First-principles data

LDA predicts that InGa$_{2}$AsSb$_{2}$ (space group I-4m2, #119) has a volume of 28 Å³/atom.
PBE gives Ni4HCl (space group P-1) (on the lattice of V4HCl) a density of states within about 0.2 eV of the Fermi level of 1.280 states/eV per atom, a spin polarisation near the Fermi level of -71.82 % and a largest spin moment on one atom of 0.725 μB.
RPBE predicts that Ag$_{2}$PtO$_{2}$ (silver platinum oxide) (space group R-3m, #166) (same cell size and shape as Ag$_{2}$NiO$_{2}$) has a theoretical band gap of 0.0 eV.
PBE predicts that HgMnTe$_{2}$ (mercury manganese telluride) (space group R3m, #160) (same cell size and shape as CdMnTe$_{2}$) (remark: doubtful: the smearing may have much effect on the result) has a magnetic moment of 1.2 μB/atom.
PET-OMAD-S+D3(BJ) (machine-learned potential) predicts that wurtzite InN (space group P63mc) has an elastic constant C44 of 43.03 GPa, a Poisson's ratio (Hill average) of 0.344, a Vickers hardness (empirical estimate) of 7.313 GPa, a longitudinal speed of sound in a polycrystal of 5.380 km/s, a transverse speed of sound in a polycrystal of 2.626 km/s and an elastic Debye temperature of 354.3 K. When it is measured, the Vickers hardness is 11.2 GPa and the Debye temperature is 660 K (calorimetric, fit over narrow temperature range, heat capacity Debye fit). When InN (P63mc) is measured, the C44 is 55 GPa (film, grazing-incidence inelastic x-ray scattering).
PET-OMat-S (machine-learned potential) predicts that CSi$_{11}$ (space group Cm, #8) has a volume of 18 Å³/atom.
WC gives intermetallic V$_{6}$CoCu (space group P-6m2, #187) (remark: doubtful: it includes the strain energy of another functional's geometry) a formation energy of 0.2 eV/atom.
PBEsol predicts that Fe$_{2}$GaO$_{4}$ (iron gallium oxide) (space group Imma, #74) (+1% (100) biaxial strain) has a lattice constant a of 5.660 Å, a lattice constant b of 6.027 Å, a lattice constant c of 8.508 Å, a density of 5.617 g/cm³, a mean distance to the nearest neighbour of 1.946 Å and a shortest distance from O to its first shell of neighbours of 1.889 Å.
SCAN predicts that intermetallic MnFePtNi (space group Pmmm, #47) (+2.25% [100]/[010] shear strain) has a density of states within about 0.4 eV of the Fermi level of 0.612 states/eV per atom and a largest spin moment on one atom of 3.655 μB.
PBE+D3 predicts that wurtzite zinc selenide has a volume of 23 Å³/atom. Measurements on it find a volume of 22.39 Å³/atom (diffraction).
rigid-ion Morse (force field) predicts that SnO$_{2}$ (tin dioxide) (space group C2/c, #15) has a volume of 15 Å³/atom. Experimentally, SnO2 (P42/mnm) has a volume of 11.91 Å³/atom (diffraction).
r²SCAN predicts that Te (space group P3121) has an elastic constant C33 of 60.39 GPa, an elastic constant C44 of 23.91 GPa, a Poisson's ratio (Hill average) of 0.219, a longitudinal speed of sound in a polycrystal of 2.320 km/s, a transverse speed of sound in a polycrystal of 1.392 km/s and an elastic Debye temperature of 138.7 K. In the lab, it shows a C33 of 71 GPa (single crystal), a C44 of 31.8 GPa (single crystal), a Poisson's ratio of 0.33 (hexagonal), a longitudinal speed of sound of 2610 m/s, or 2.61 km/s, a transverse speed of sound of 1.41 km/s (polycrystal, 98% dense, ultrasonic pulse-echo) and a Debye temperature of 153 K (trigonal).
HSE06 predicts that Ba$_{2}$HfPbO$_{6}$ (barium hafnium lead oxide) (space group P4/mmm, #123) (+1.2% [001] uniaxial strain) has a theoretical band gap of 1.4 eV.
PET-OMAD-S (machine-learned potential) gives Zn$_{5}$SSe$_{2}$Te$_{2}$ (space group R3m, #160) a formation energy of -0.6 eV/atom.
PBEsol predicts that Pb$_{3}$Ge$_{5}$ (lead germanide) (space group Cm, #8) (same cell size and shape as Sn$_{3}$Ge$_{5}$) has a density of states within about 0.2 eV of the Fermi level of 0.510 states/eV per atom.
PET-MAD-S 1.6 (machine-learned potential) predicts that YNi$_{2}$Si$_{2}$ (yttrium nickel silicide) (space group I4/mmm, #139) (remark: without LO-TO splitting) has a highest zone-center phonon of 369 cm-1.